compound, space group, system, observed, functional, remark, result
tetragonal BaLa2Nb2O9, I4/mmm, +1% uniaxial strain along [100], -, DFT (PBEsol), -, volume 14.0 Å³/atom
rhombohedral Ga2AlB2N5, R3m, at 6 GPa, -, DFT (PBEsol), -, volume 8.8 Å³/atom
orthorhombic Cu2ZnTiS2Se2, Fmm2, -, -, optB86b-vdW, -, mean electron effective mass 1.16 m_e
Ni5RuAl6, Cmmm, -, -, DFT (PBEsol), -, bulk modulus 180 GPa
monoclinic Li2AgAsSeS3, Cm, -2.4% biaxial strain in the (100) plane, -, DFT (PBEsol), -, volume 20.7 Å³/atom
tetragonal Al2SnTe, I-42d, -, -, DFT (PBEsol), -, elastic constant C13 34.19 GPa; elastic constant C33 67.84 GPa; elastic constant C44 29.23 GPa; Poisson's ratio (Hill average) 0.282; longitudinal speed of sound in a polycrystal 4.286 km/s; transverse speed of sound in a polycrystal 2.360 km/s
WTeO6, P6/mmm, +2.4% biaxial strain in the (11-20) plane, -, r2SCAN meta-GGA, -, strain normal to the (11-20) plane -0.689 %
kesterite-type Cu2HgSnSe4, -, -, "Cu2HgSnSe4 (tetragonal, I-42m): band gap 0.17 eV", HSE12s, -, computed band gap 0.42 eV
trigonal Sn2Zn2TeSSe2, P3m1, at 4 GPa, -, r2SCAN+rVV10, -, computed band gap 0.00 eV
triclinic Sc2InGa2N5, P-1, P-1 order with 56% unlike pairs, -, r2SCAN meta-GGA, -, mean electron effective mass 0.55 m_e
trigonal Be4CdTe5, P3m1, -, -, PET-MAD-S 1.6 (machine-learned potential), -, lowest optical phonon at the zone centre (negative if imaginary) 20.17 cm⁻¹
rhombohedral Ni3Ge4, R-3m, on the lattice of Ir3Ge4, -, PBEsol+DMFT, -, computed band gap 0.00 eV
monoclinic HgSb2SeSCl2, Cm, +2% biaxial strain in the (100) plane, -, DD-RSH-CAM, -, computed smallest direct gap 2.245 eV
TiW2O8, P-3m1, on the lattice of ZrW2O8, -, HSE06+D3, -, mean electron effective mass 0.92 m_e
tetragonal TaTi, P4/nmm, +1.5% biaxial strain in the (100) plane, -, BEEF-vdW, -, "density of states within about 0.2 eV of the Fermi level 1.942 states/eV per atom; mean Fermi velocity 3.155 10⁵ m/s; energy relative to the unstrained cell 3.609 meV/atom; mean in-plane stress, positive in tension 2.097 GPa"
tetragonal FePdTi2, P4/mmm, -, -, DFT (PBEsol), -, volume 14.0 Å³/atom
orthorhombic MnRhIr6, Fmmm, -, -, PBEsol+DMFT, -, largest lasting moment of a d shell in the paramagnet 2.277 μB; largest instantaneous moment of a d shell 2.896 μB
triclinic C18H12Br4, P-1, "+2.4% biaxial strain in the (001) plane, other dimensions held", -, PET-OMAD-S+D3(BJ) (machine-learned potential), -, "energy relative to the unstrained cell 0.906 meV/atom; mean in-plane stress, positive in tension 0.459 GPa"
monoclinic lead tetrafluoride, C2/c, -, -, r2SCAN+D3(BJ), doubtful, hole mass (harmonic mean over directions) 2.850 m_e
tetragonal Ti2CoAg, I4/mmm, -, -, r2SCAN meta-GGA, doubtful, density of states within about 0.2 eV of the Fermi level 0.900 states/eV per atom; spin polarisation near the Fermi level 0.09 %; shear modulus (Hill average) 44.51 GPa; Young's modulus (Hill average) 118.4 GPa; elastic constant C11 147.3 GPa; elastic constant C12 83.09 GPa
tetragonal TaNb2Mo3, I4/mmm, -, -, r2SCAN+SOC, -, computed band gap 0.00 eV
Sr5LaN4, C2/m, +1% biaxial strain in the (100) plane, -, vdW-DF-cx, "doubtful: the average over energy may be far from the value at the Fermi level itself, and can even change the other way", density of states within about 0.2 eV of the Fermi level 0.288 states/eV per atom
tetragonal Cr6Fe8Ni8As7, I-42m, -, -, DFT (PBE), -, largest spin moment on one atom 3.070 μB
cubic IrRuZnGa, F-43m, +1% biaxial strain in the (110) plane, -, DFT-LDA, -, computed band gap 0.00 eV
tetragonal PdAl8, I4/mmm, -, -, SG4, -, volume 15.7 Å³/atom
cubic lead monoxide, Fm-3m, -, "PbO (P4/nmm): volume 19.65 Å³/atom (30 K, diffraction)", DFT (PBEsol), -, volume 17.4 Å³/atom
tetragonal ScMnPt2, P4/mmm, "-3.6% biaxial strain in the (001) plane, other dimensions held", -, DFT (PBEsol), -, net magnetic moment 0.95 μB/atom
triclinic C6H11NSe5, P1, at 6 GPa, -, r2SCAN+D3(BJ), -, volume 10.2 Å³/atom
rhombohedral AsP3, R3m, -, -, HSE06+D3(BJ), -, computed band gap 0.00 eV
cubic lithium hexafluoroantimonate(V), Fm-3m, -, -, r2SCAN meta-GGA, -, mean electron effective mass 1.03 m_e
monoclinic Ta3NbO10, Cm, at 4 GPa, -, HSE06 hybrid DFT, doubtful, hole mass (harmonic mean over directions) 2.015 m_e
orthorhombic Au2Cu, Cmcm, +1% biaxial strain in the (001) plane, -, r2SCAN meta-GGA, -, longest distance from Au to its first shell of neighbours 3.010 Å; strain normal to the (001) plane -1.378 %